Calculated properties

Task: estimate the DFT (LDA) result for Nb2WMo3 (Cmm2) (-3% biaxial strain in the (001) plane).
Answer: density of states within about 0.2 eV of the Fermi level 0.535 states/eV per atom

Q: What does DFT (PBE) give for high quartz (silica) (+2.4% (0001) biaxial strain)?
A: The lowest optical phonon at the zone centre (negative if imaginary) is 40.56 cm⁻¹ and the mean electronic relative permittivity is 2.353.
Measurements on unstrained SiO2 (amorphous) find an electronic permittivity of 2.25.

Q: What does DFT (LDA) give for CoAl (R-3m) (spins alternating (0001) planes)?
A: The density of states within about 0.4 eV of the Fermi level is 0.997 states/eV per atom and the largest spin moment on one atom is 0.610 μB.

Task: estimate the r2SCAN+D4 result for MgO₇Zn₆ (Imm2, no. 44) (+2% (001) biaxial strain).
Answer: calculated smallest direct gap 1.300 eV

Task: estimate the DFT (PBE) result for CrInMn₄ (P6₃mc, no. 186).
Answer: largest spin moment on one atom 2.130 μB

Q: What does DFT (PBE) give for a sheet of zirconium ditelluride (uniaxial ε = +1% along the shortest lattice translation)?
A: The work function is 4.82 eV.

Task: estimate the MACE-MPA-0 (machine-learned potential) result for AlGaIn₃N₅ (Cm, no. 8) (remark: without LO-TO splitting).
Answer: highest zone-center phonon frequency 631 cm⁻¹

Task: estimate the DFT (PBEsol) result for wurtzite indium antimonide (P6₃mc, no. 186).
Answer: volume 34.7 Å³ per atom
Measurements on InSb (F-43m) find a volume of 33.85 Å³/atom (diffraction).

Task: estimate the DFT (PBEsol) result for MgW (Cmmm, no. 65) (-2% (010) biaxial strain) (remark: without LO-TO splitting).
Answer: highest zone-center phonon frequency 322 cm⁻¹

Task: estimate the DFT (PBEsol) result for N₅Nb₂Ti₂V (I4mm, no. 107) (+2% (100) biaxial strain) (remark: doubtful).
Answer: energy relative to the unstrained cell 11.54 meV/atom

Q: What does optB88-vdW give for IrCo (Pm) (-3% biaxial strain in the (010) plane)?
A: The density of states within about 0.2 eV of the Fermi level is 1.305 states/eV per atom, the spin polarisation near the Fermi level is -11.07 % and the largest spin moment on one atom is 1.443 μB.

Q: What does MACE-MPA-0 (machine-learned potential) give for Li3Ag3PAs (P3m1) (at 20 GPa)?
A: The volume is 13.5 Å³ per atom.

Q: What does DFT (PBEsol) give for tantalum dioxide (Fm3̄m, no. 225) (at 6 GPa)?
A: The lattice constant a is 4.926 Å, the density is 11.83 g/cm³ and the mean distance to the nearest neighbour is 2.133 Å.
Experimentally, TaO2 (tetragonal, P42/mnm) at ambient pressure has a density of 10 g/cm³ (298 K).

Q: What does DFT (PBE) give for Mo₂W (Fmmm, no. 69) (uniaxial strain ∥ [010]: +2%)?
A: The longest distance from W to its first shell of neighbours is 2.779 Å and the mean transverse strain is -0.601 %.

Task: estimate the revPBE result for Al₃CuNi (P3m1, no. 156).
Answer: density of states within about 0.2 eV of the Fermi level 0.203 states/eV per atom

Task: estimate the DFT (PBEsol) result for a sheet of CoPd5Br2.
Answer: net magnetic moment 0.53 μB per atom

Q: What does HSEsol give for aluminum nitride (P6₃/mmc, no. 194) (uniaxial strain ∥ [112̄0]: -0.75%)?
A: The calculated band gap is 6.15 eV.
Experimentally, unstrained AlN (hexagonal, P63mc) has a band gap of 6.3 eV.

Task: estimate the WC result for CaMg14Nb (P-6m2) (+1.6% biaxial strain in the (0001) plane, other dimensions held).
Answer: density of states within about 0.4 eV of the Fermi level 0.610 states/eV per atom

Q: What does rev-vdW-DF2 give for InGaSe2 (P63mc) (-1.5% biaxial strain in the (0001) plane)?
A: The volume is 26.8 Å³ per atom.

Q: What does DFT (PBEsol) give for As₂LaLiV (Pmmm, no. 47) (+3.6% (100) biaxial strain)?
A: The volume is 20.1 Å³ per atom.

Q: What does DFT (PBEsol) give for ZrGa2-type Al₂Ti (uniaxial strain ∥ [001]: +0.75%)?
A: The density of states within about 0.2 eV of the Fermi level is 0.438 states/eV per atom, the energy relative to the unstrained cell is 0.417 meV/atom and the uniaxial stress, positive in tension is 1.191 GPa.

Q: What does rVV10 give for AsGa₂I (P3m1, no. 156)?
A: The formation energy is -0.26 eV per atom.

Task: estimate the PET-MAD-S 1.6 (machine-learned potential) result for AlCu (Pmmn, no. 59).
Answer: volume 13.3 Å³ per atom
In the lab, AlCu (C2/m) shows a volume of 14.03 Å³/atom (diffraction).

Q: What does PET-OMAD-S (machine-learned potential) give for C₃GeSi₄ (Cm, no. 8) (uniaxial strain ∥ [001]: -2%)?
A: The volume is 12.3 Å³ per atom.